{"compound": "BaCaAs₂(112̄0) slab", "space_group": "P6̄m2, no. 187", "system": "film 7.1 angstroms in thickness", "method": "HISS+SOC", "remark": "doubtful: the gap is so narrow that the bands may be crossed or inverted", "calculated VBM–CBM gap [eV]": 0.1}
{"compound": "orthorhombic SrSnO3", "space_group": "Pnma", "system": "(001) surface, 5.7 Å film", "method": "PBEsol", "surface energy per unit area [J m-2]": 1.1}
{"compound": "Rb₂TcF₆", "space_group": "P3̄m1, no. 164", "method": "N12", "remark": "doubtful: the average over energy may be far from the value at the Fermi level itself, and can even change the other way", "average DOS within approximately ±0.4 eV of the Fermi level [states/eV per atom]": 0.931}
{"compound": "NbGaF₆", "space_group": "Fm3̄m, no. 225", "method": "PET-MAD-S 1.6 (machine-learned potential)", "V/N [Å^3/atom]": 24}
{"compound": "Li₂CaHfF₈", "space_group": "I4̄, no. 82", "system": "neutral H interstitial, supercell size: 24 atoms, reference: pure elements", "method": "MS1", "remark": "doubtful: it includes the strain energy of another functional's geometry", "formation enthalpy [eV]": 2.8}
{"compound": "Y₇Pd₂S₂(010) slab", "space_group": "Imm2, no. 44", "system": "film 22.3 angstroms in thickness", "method": "HISS", "calculated VBM–CBM gap [eV]": 0.0}
{"compound": "spinel Mg₂GeO₄", "method": "SevenNet-l3i5 (machine-learned potential)", "V/N [Å^3/atom]": 10, "experimental value": "volume 10.01 Å³/atom (diffraction)"}
{"compound": "CaMg₃Zn₈", "space_group": "Cm, no. 8", "system": "Cd on the Mg site (next to 3 Ca, 1 Mg and 12 Zn), 1 of 9 replaced", "method": "OFR2", "average DOS within approximately ±0.4 eV of the Fermi level [states/eV per atom]": 0.303}
{"compound": "SrPtIn(101̄0) slab", "space_group": "P6̄2m, no. 189", "system": "film 13.1 angstroms in thickness", "method": "LDA", "remark": "doubtful", "average DOS within approximately ±0.2 eV of the Fermi level [states/eV per atom]": 0.540}
{"compound": "HfPd₂In", "space_group": "P4/mmm, no. 123", "system": "Mg on the In site, +1.6% biaxial strain in the (001) plane (indexed on the ordered cell), 1 in 8", "method": "optPBE-vdW", "remark": "doubtful: it includes the strain energy of another functional's geometry", "substitution energy [eV]": -0.5}
{"compound": "Ca₂FeRu₃Si₂P₂", "space_group": "C2, no. 5", "method": "PET-OMat-S (machine-learned potential)", "formation energy [eV per atom]": -0.8}
{"compound": "NiHfAs₂(001) slab", "space_group": "Pnma, no. 62", "system": "film 13.0 angstroms in thickness", "method": "HSE06", "average DOS within approximately ±0.2 eV of the Fermi level [states/eV per atom]": 0.325}
{"compound": "RhNi₃Si₂", "space_group": "Pmc2₁, no. 26", "method": "PBEsol", "calculated VBM–CBM gap [eV]": 0.0}
{"compound": "TaNb₄Ga₃", "space_group": "C2/c, no. 15", "system": "neutral Ta vacancy defect, 32 atoms per supercell", "method": "MS-PBEl", "average DOS within approximately ±0.4 eV of the Fermi level [states/eV per atom]": 0.657}
{"compound": "WSTe", "system": "Nb substituting for W (6-fold site) in a sheet, 1 in 12", "method": "r2SCAN", "lattice parameter a [Å]": 3.382, "cell length b [Å]": 5.828, "separation of the outermost nuclei along the surface normal [Å]": 3.714, "doped-site bond distance d_avg, averaged over the 6 nearest neighbours [Å]": 2.585, "relative variation of the area per atom [%]": 0.896}
{"compound": "NiB₄(112̄0) slab", "space_group": "R3̄m, no. 166", "system": "film 8.7 angstroms in thickness", "method": "HSE12s", "remark": "doubtful: it includes the strain energy of another functional's geometry", "surface energy per unit area [J m-2]": 2.7}